{"compound": "beta-tungsten disilicide", "system": "(0001)-oriented surface, thickness t = 11.1 Å", "experiment": "WSi2 (I4/mmm): work function = 4.62 eV", "method": "HSE06 hybrid DFT", "vacuum work function [eV]": 4.39}
{"compound": "N6 Nb1 Ta5", "space_group": "P-62m", "system": "(10-10)-oriented surface, thickness t = 9.0 Å", "method": "GGA-PBEsol", "mean nearest-neighbour distance [Å]": 2.024, "film thickness (nucleus to nucleus) [Å]": 8.101, "shortest interatomic distance d_min [Å]": 1.944}
{"compound": "wurtzite SnC", "space_group": "P63mc", "system": "(10-10) surface, 9.2 Å film, hydrogen-capped", "method": "PW91", "valence band maximum below the vacuum level [eV]": 4.49}
{"compound": "Al4 As3 Ga1 Sb2", "space_group": "R3m", "system": "(11-20)-oriented surface, thickness t = 8.3 Å", "method": "r2SCAN meta-GGA", "calculated VBM–CBM gap [eV]": 1.20}
{"compound": "NbWMo2S8", "space_group": "P3m1", "system": "neutral Mo vacancy (site 1 of 2), 36-atom cell", "method": "GFN1-xTB (tight binding)", "D(E) averaged from about 0.4 eV below to about 0.4 eV above EF [states/eV per atom]": 0.483}
{"compound": "rutile WO2", "space_group": "P42/mnm", "system": "(001) surface, 6.8 Å film", "experiment": "WO2 (P21/c): work function = 4.95 eV", "method": "GGA-PBE", "vacuum work function [eV]": 4.03}
{"compound": "As2 Ga2 In2 P1 Sb1", "space_group": "C2", "method": "revPBE", "calculated VBM–CBM gap [eV]": 0.00}
{"compound": "MgTiCu2", "space_group": "P4/mmm", "system": "(110) surface, 6.6 Å film", "method": "GGA-PBE", "mean nearest-neighbour distance [Å]": 2.601, "film thickness (nucleus to nucleus) [Å]": 4.726, "shortest interatomic distance d_min [Å]": 2.527}
{"compound": "MnP-type nickel monosilicide", "space_group": "Pnma", "system": "(1 0 0)-oriented surface, thickness t = 7.6 Å", "method": "SevenNet-0 (machine-learned potential)", "surface energy σ [J m⁻²]": 1.71}
{"compound": "Sn2S3Se", "space_group": "P1", "system": "Nb substituting for Sn (site 3 of 4), 1 in 8", "method": "PBE+D3(BJ)", "remark": "doubtful: the moment doesn't fit the electron count, so bands are partly filled on this k-mesh", "calculated energy of the lowest unoccupied state relative to the highest occupied state [eV]": 0.000}
{"compound": "MgSiO3", "space_group": "C2/m", "experiment": "MgSiO3 (Pbca): volume = 10.39 Å³/atom (diffraction)", "method": "rigid-ion Morse (force field)", "cell volume per atom [Å3/atom]": 9.5}
{"compound": "Ga4 S2 Se1 Te1", "space_group": "P3m1", "method": "PBE+D3(BJ)", "bulk modulus B0 [GPa]": 32}
{"compound": "Ag4 As1 Sb1 Sr1", "space_group": "R3m", "system": "Te_As center, substituted fraction x = 1/4", "method": "GGA-PBEsol", "D(E) averaged from about 0.4 eV below to about 0.4 eV above EF [states/eV per atom]": 0.185}
{"compound": "Ni1 Si4 Ti1", "space_group": "R-3m", "method": "PET-OMat-S (machine-learned potential)", "ΔHf [eV per atom]": -0.34}
{"compound": "Ge1 Pt2 Si1", "space_group": "Pmc2_1", "method": "AM05", "D(E) averaged from about 0.2 eV below to about 0.2 eV above EF [states/eV per atom]": 0.233}
{"compound": "Si2N2O", "space_group": "Cmc21", "system": "(110) surface, 9.4 Å film", "method": "GGA-PBE", "valence band maximum below the vacuum level [eV]": 6.67}